Calculated properties

- NbTaO₅ (P2/m), -1% biaxial strain in the (100) plane: r²SCAN a 6.264 Å, b lattice parameter 3.750 Å, unit-cell edge length c 7.267 Å, calculated density 6.885 g/cm³, average nearest-neighbour interatomic distance 1.940 Å, shortest O nearest-neighbour distance 1.911 Å
- CoNi3Si8 (Pmmm), +2.4% uniaxial strain along [001]: PBEsol a 3.791 Å, b lattice parameter 5.268 Å, unit-cell edge length c 7.766 Å, calculated density 4.922 g/cm³, average nearest-neighbour interatomic distance 2.313 Å, shortest Ni nearest-neighbour distance 2.313 Å
- NbTiSr₂O₆ (P4/mmm): PBE a 4.007 Å, unit-cell edge length c 8.007 Å, calculated density 5.322 g/cm³, average nearest-neighbour interatomic distance 2.149 Å
- CsH2AsO4 (P21/m): PBE a 5.191 Å, b lattice parameter 6.641 Å, unit-cell edge length c 8.175 Å, calculated density 3.381 g/cm³, average nearest-neighbour interatomic distance 1.514 Å, β (conventional cell) 107.4 degrees; vs experiment: CsH2AsO4 (I-42d): density = 3.53 g/cm³ (single crystal)
- CuPt-ordered Ga₀.₅Al₀.₅As, -0.75% uniaxial strain along [0001]: PBEsol a 4.029 Å, unit-cell edge length c 19.55 Å, calculated density 4.469 g/cm³, average nearest-neighbour interatomic distance 2.455 Å, shortest As nearest-neighbour distance 2.452 Å, maximum first-shell As–neighbour separation r_max 2.465 Å
- Ni₂FeCr (Pmmm), +1.6% biaxial strain in the (001) plane: PBE a 2.554 Å, b lattice parameter 3.694 Å, unit-cell edge length c 4.930 Å, calculated density 8.042 g/cm³, average nearest-neighbour interatomic distance 2.461 Å, shortest Ni nearest-neighbour distance 2.456 Å
- ordered GaAs₀.₇₅Sb₀.₂₅ (R3m), -1.6% biaxial strain in the (0001) plane: r²SCAN a 4.027 Å, unit-cell edge length c 40.41 Å, calculated density 5.490 g/cm³, average nearest-neighbour interatomic distance 2.465 Å, shortest As nearest-neighbour distance 2.441 Å, maximum first-shell As–neighbour separation r_max 2.463 Å
- Tc₂Ni₂O₇ (I4₁/amd): PBE+U a 7.068 Å, unit-cell edge length c 9.963 Å
- Ni₃Co₃Fe₂ (P4̄m2), +0.75% biaxial strain in the (001) plane: PBEsol a 3.530 Å, unit-cell edge length c 6.825 Å, calculated density 9.072 g/cm³, average nearest-neighbour interatomic distance 2.447 Å, shortest Ni nearest-neighbour distance 2.448 Å, maximum first-shell Ni–neighbour separation r_max 2.496 Å
- VNbTa₂O₁₀ (Pm), -0.75% uniaxial strain along [001]: PBE a 3.965 Å, b lattice parameter 3.818 Å, unit-cell edge length c 12.69 Å, calculated density 5.753 g/cm³, average nearest-neighbour interatomic distance 1.842 Å, shortest Ta nearest-neighbour distance 1.850 Å
- C15 W₂Hf (Fd3̄m), +2% uniaxial strain along [111]: PBE a 7.640 Å, calculated density 16.27 g/cm³, average nearest-neighbour interatomic distance 2.841 Å, shortest Hf nearest-neighbour distance 3.143 Å, maximum first-shell Hf–neighbour separation r_max 3.362 Å, average Poisson strain -0.567 %; vs experiment: unstrained W2Hf (Fd-3m): a = 7.582 Å (diffraction); unstrained W2Hf (Fd-3m): density = 16.8 g/cm³ (approximate)
- ZrO₂ (zirconium dioxide) (P4₂/nmc), -0.75% biaxial strain in the (110) plane: PBE a 3.615 Å, unit-cell edge length c 5.241 Å, calculated density 5.976 g/cm³, average nearest-neighbour interatomic distance 2.080 Å, shortest O nearest-neighbour distance 2.080 Å, maximum first-shell O–neighbour separation r_max 2.080 Å; vs experiment: unstrained ZrO2 (tetragonal, P42/nmc): a = 5.11 Å (face-centred fluorite-type cell), density = 6.1 g/cm³ (high-temperature form)
- FeB-type NiY: PBEsol a 7.039 Å, b lattice parameter 4.068 Å, unit-cell edge length c 5.397 Å, calculated density 6.344 g/cm³, average nearest-neighbour interatomic distance 2.658 Å, shortest Ni nearest-neighbour distance 2.480 Å; vs experiment: a = 7.156, b = 4.124, c = 5.515 Å (diffraction, on the paper's own axes)
- ZnCoTe₂ (P3̄m1): PBEsol a 4.202 Å, unit-cell edge length c 5.135 Å, calculated density 8.024 g/cm³, average nearest-neighbour interatomic distance 2.618 Å, shortest Te nearest-neighbour distance 2.667 Å, maximum first-shell Te–neighbour separation r_max 2.831 Å
- Ba3SrNb2O9 (P-3m1), -2% uniaxial strain along [0001]: PBEsol a 5.945 Å, unit-cell edge length c 7.506 Å, calculated density 5.994 g/cm³, average nearest-neighbour interatomic distance 2.165 Å, shortest Sr nearest-neighbour distance 2.361 Å, maximum first-shell Sr–neighbour separation r_max 2.361 Å
- NiPd₂CoGe₄ (Pm), -0.5% biaxial strain in the (001) plane: PBE a 5.585 Å, b lattice parameter 3.430 Å, unit-cell edge length c 6.215 Å, calculated density 8.662 g/cm³, average nearest-neighbour interatomic distance 2.406 Å, shortest Pd nearest-neighbour distance 2.466 Å